| Formula | Symmetry | Case | Method | Result | expt. |
|---|---|---|---|---|---|
| KNaMn₂O₄ | Pmn2₁ | - | r2SCAN+U+rVV10 | decomposition energy ΔEd (compound minus competing phases) 10 meV/atom | - |
| AgCaF₅ | P2₁ | spin-paired calculation | r²SCAN | average volume per atom 14.8 Å3/atom | - |
| MnCuSb₆Te₂ | P3̄m1 | - | GGA-PBE | formation energy -0.03 eV/atom | - |
| L12 Ni3Sn | Pm-3m | - | GGA-PBE | formation energy -0.17 eV/atom | Ni3Sn (P63/mmc): formation enthalpy = -93.8 kJ/mol |
| PbCuF₃ | P6₃ | - | r2SCAN+rVV10 | formation energy -1.95 eV/atom | - |
| Tl₂PdF₄ | I4/mmm | - | r²SCAN | max. atomic moment 1.26 μ_B; magnetization 0.00 T; FM stabilisation energy against the most favourable competing order -271 meV per magnetic atom | - |
| Cs₂HgPt₂Se₄ | Fmmm | - | HSEsol | calculated band gap 1.14 eV | - |
| NaCeSi₂N₄ | I4̄ | - | GGA-PBE | average volume per atom 12.4 Å3/atom | - |
| TlCrCl3 | I4/m | - | GGA-PBE | formation energy -1.04 eV/atom | - |
| LuIrAs | P6̄2m | - | r²SCAN | shear modulus μ 68 GPa; elastic modulus (E) 180 GPa | - |
| RbCuCl₄ | C2/c | - | r²SCAN | density ρ 2.96 g/cc; decomposition energy ΔEd (compound minus competing phases) 12 meV/atom; E_coh per atom 2.79 eV/atom | - |
| Ti₂MoAl | Fm3̄m | - | r²SCAN | calculated band gap 0.00 eV | - |
| FeVO₂F₄ | Pc | - | GGA-PBE | density ρ 3.23 g/cc; E_coh per atom 4.94 eV/atom | - |
| In₂ZrI₆ | P4/mnc | - | HSE | calculated band gap 2.35 eV | - |
| Heusler LiAg₂Sn | Fm3̄m | - | GGA-PBE | average volume per atom 18.7 Å3/atom | volume = 17.90 Å³/atom (293 K, diffraction) |
| Ti₂N₂IF | P2₁/m | - | r2SCAN+rVV10 | net spin moment 0.00 μB per atom | - |
| Heusler Co₂FeSi | - | - | r²SCAN | formation energy -0.42 eV/atom | formation enthalpy = -154 kJ/mol, or -0.398 eV/atom (powder, 298 K, high-temperature direct synthesis calorimetry) |
| ThCBr | C2/m | - | r2SCAN+rVV10 | formation energy -1.25 eV/atom | - |
| BiPa₄Te₃ | Im3̄m | spin-paired calculation | r²SCAN | formation energy -0.56 eV/atom | - |
| PaCl₄ | I4₁/amd | - | r²SCAN | bulk modulus B0 36 GPa | - |
| Ba₂CuNbO₆ | I4/mmm | - | r²SCAN | net spin moment 0.00 μB per atom | - |
| TlI | Cmcm | start: r²SCAN | G0W0 from r2SCAN | smallest vertical quasi-particle gap at the G₀W₀ level with an r²SCAN reference 3.25 eV; G₀W₀/r²SCAN gap difference Eg(direct) − Eg(fundamental) 0.00 eV | band gap = 2.8 eV |
| Ta₂Ni₂SiP | Pmc2₁ | - | GGA-PBE | formation energy -0.74 eV/atom | - |
| BaSiO₂(OH)₂ | Fdd2 | - | HSE | calculated direct band gap 6.75 eV | - |